Benchmark for pyrite-type PtSb2

Direct gap. Calculations give 0.31 eV with HSE06, on the r2SCAN structure, 1.00 eV with r2SCAN0, 0.32 eV with DFT-HSE06, 0.49 eV with r2SCANh, 0.40 eV with HSE06+D3, 0.43 eV with HISS, on the r2SCAN structure, 0.36 eV with HSEsol, 0.38 eV with HSE06, corrected for spin-orbit coupling, 0.85 eV with PBE0, 0.35 eV with HSE06 with spin-orbit coupling, on the r2SCAN structure and 0.29 eV with LAK, on the r2SCAN structure. Measurements give 0.4 eV (smallest direct gap).

Lattice constant a. Calculations give 6.434 Å with revPBE+D3, 6.599 Å with B3LYP, 6.547 Å with DFT-PBE, 6.461 Å with PBE0, 6.503 Å with DFT-r2SCAN, 6.473 Å with PBE+D3, 6.815 Å with vdW-DF2, 6.708 Å with BLYP, 6.465 Å with OFR2, 6.476 Å with r2SCANh, 6.421 Å with DFT (LDA), 6.459 Å with DFT-PBEsol, 6.517 Å with optB86b-vdW and 6.456 Å with DFT-HSE06. Experiment gives 6.44 Å (pyrite type), 6.43 Å (powder X-ray diffraction with silicon standard) and 6.428 Å.